crystal  symmetry  system  method  remark  result  expt.
TaNb3Co8  P3m1  neutral Co vacancy (site 2 of 4), 36-atom cell  r2SCAN  -  average displacement of first-nearest-neighbor atoms away from the defect site -0.069 Å; maximum host-atom displacement 0.085 Å  -
NiNb₂Ge₂  No. 12  (100) surface plane, 8.6 Å thick film  vdW-DF3-opt1  -  near-Fermi-level density of states (DOS, window half-width ≈ 0.2 eV) 0.620 states/eV per atom  -
CrCaF₅  No. 12  manganese substituting for chromium (site 1 of 2), 1 out of 4  r2SCAN  -  computed width of the largest electronic gap close to E_F 1.367 eV  -
SrGe₂ (strontium digermanide)  No. 166  neutral vacant germanium site (site 2 of 2), 24-atom supercell, Ge-rich conditions  SG4  doubtful  ΔE_f 0.91 eV  -
Nb₅Ta₄  No. 164  (101̄0) surface plane, 8.0 Å thick film  HISS  doubtful: it includes the strain energy of another functional's geometry  surface formation energy 2.79 J/m2  -
Ti6NiAg3Al2  I4mm  -  r2SCAN+rVV10  -  E_form -0.13 eV atom⁻¹  -
ScHf2Zr3N6  C2/m  -  vdW-DF-cx  -  near-Fermi-level density of states (DOS, window half-width ≈ 0.4 eV) 0.279 states/eV per atom  -
PdMoHf₂  No. 225  (110) surface plane, 6.9 Å thick film  HSE06  -  work function Φ 4.25 eV  -
Al₆Ni₄CoIr  No. 42  silicon substituting for aluminum (next to 6 Al, 2 Co, 2 Ir and 4 Ni), 1 out of 12  r2SCAN  -  unit-cell parameter a 5.697 Å; lattice parameter b 5.696 Å; cell length c 17.64 Å; average distance from the impurity site to the 14 nearest atoms 2.640 Å; volume change per atom -0.667 %  -
ordered ZnTe₀.₃₇₅Se₀.₆₂₅  No. 8  -  r2SCAN+D3(BJ)  -  reciprocal of the direction-averaged inverse hole effective mass 0.391 m₀; ΔE_mix vs. R3̄m ZnTe and R3̄m ZnSe 10.30 meV/atom  -
Ba2MgAsSb  -  (100) film, about 10 Å thick (on the ordered crystal's own axes), with Ca for the outermost Ba  vdW-DF3-opt2  -  ionization potential 3.97 eV  -
NiBaSi  No. 64  (001) surface plane, 11.3 Å thick film  PBEsol  -  near-Fermi-level density of states (DOS, window half-width ≈ 0.2 eV) 0.890 states/eV per atom  -
BeBaAsH  No. 156  -  HSE06  -  computed E_g 2.14 eV  -
Ta2MoN3  P-62m  (10-11) surface, 9.7 Å film  PBEsol  -  computed E_g 0.00 eV  -
Fe6CoPd5  Immm  -  PET-OMat-S (machine-learned potential)  -  lowest q = 0 optical phonon frequency ν_opt (minus sign if imaginary) 77.18 cm-1  -
Ga₂InFe₁₃  No. 38  -  PET-OMat-S (machine-learned potential)  -  bulk modulus B_0 124 GPa  -
SnInMg₂Sr  No. 107  (100) surface plane, 7.0 Å thick film  PBEsol  -  near-Fermi-level density of states (DOS, window half-width ≈ 0.2 eV) 0.483 states/eV per atom  -
2H-silver aluminate  -  boron substituting for aluminum, 1 out of 8  optB86b-vdW  -  computed width of the largest electronic gap close to E_F 1.336 eV; computed electronic gap between occupied and empty levels 1.336 eV  undoped AgAlO2 (Pna21): band gap = 2.83 eV
Ga2AlNAs2  Cm  (010) surface, 5.6 Å film  PBEsol  -  electron affinity 4.61 eV  -
BiInO₃ (bismuth indate)  No. 161  (112̄0) surface plane, 8.8 Å thick film  PBEsol  -  computed E_g 1.96 eV  -
Ir8Te5S7  P1  -  optB88-vdW  -  computed E_g 0.00 eV  -
RuZrSb  No. 216  (110) surface plane, 11.1 Å thick film  r2SCAN+SOC  -  work function Φ 3.86 eV  -
Ir₃Cr  No. 221  -  PBEsol+DMFT  -  largest long-lived d-shell local moment in the paramagnetic state 1.095 μB; largest instantaneous d-shell moment m_inst 2.310 μB  -
Mg₂HgS₂Se  No. 8  -  WC  -  cell volume per atom 25.1 Å³/atom  -
CrAsTe  No. 29  (100) surface plane, 9.4 Å thick film  HSE06  -  average nearest-neighbor distance 2.541 Å; geometric slab thickness excluding atomic radii 7.965 Å; smallest interatomic separation 2.471 Å  -
AlAgYCa  No. 216  -  HSE06  -  near-Fermi-level density of states (DOS, window half-width ≈ 0.4 eV) 0.433 states/eV per atom  -
Ni₂HfCa  No. 123  (110) surface plane, 6.8 Å thick film  PBEsol  -  computed E_g 0.00 eV  -
PtRu₂Ti₃  No. 123  (101) surface plane, 11.7 Å thick film  HSE06  -  computed E_g 0.00 eV  -
In3Ga3P2Sb4  Cm  neutral Sb-on-Ga antisite (next to 2 P and 2 Sb), 36-atom cell, from the pure elements  vdW-DF2  doubtful: it includes the strain energy of another functional's geometry  ΔE_f 1.42 eV  -
Ta₂ZnN₄  No. 227  -  MACE-MPA-0 (machine-learned potential)  -  cell volume per atom 12.0 Å³/atom  -
AlZr₅HfSb₂  No. 38  -  r2SCAN  -  cell volume per atom 22.1 Å³/atom  -
CaCuO2  Cmmm  (110) surface, 8.1 Å film  r2SCAN  -  work function Φ 5.93 eV  -